Crystal & Space group & Case & Theory & Cell volume per atom [Å³ per atom] & measured \\
\hline
NdSb$_{2}$O$_{4}$Cl & P4/mmm & - & MACE-MPA-0 (machine-learned potential) & 16.5 & - \\
MnNi$_{6}$Sn & P4/mmm & - & r2SCAN meta-GGA & 11.9 & - \\
HgZn$_{2}$SeTe$_{2}$ & C222 & - & r2SCAN meta-GGA & 25.9 & - \\
cinnabar (HgS) & P3$_{2}$21 & - & r2SCAN+D3(BJ) & 24.2 & volume 23.55 Å³/atom (diffraction) \\
Ba$_{2}$Rh$_{2}$Zn & R$\bar{3}$m & - & r2SCAN meta-GGA & 33.2 & - \\
BeO & Fm-3m & - & DFT-LDA & 5.8 & BeO (P63mc): volume 6.90 Å³/atom (diffraction) \\
C$_{14}$H$_{6}$Mn$_{2}$O$_{6}$ & P$\bar{1}$ & at 3 GPa & HSE06+D3 & 10.3 & C14H6Mn2O6 (P-1) at ambient pressure: volume 12.14 Å³/atom (150 K, diffraction) \\
NbRu$_{4}$Al$_{3}$ & P4/mmm & - & PET-MAD-S 1.6 (machine-learned potential) & 13.9 & - \\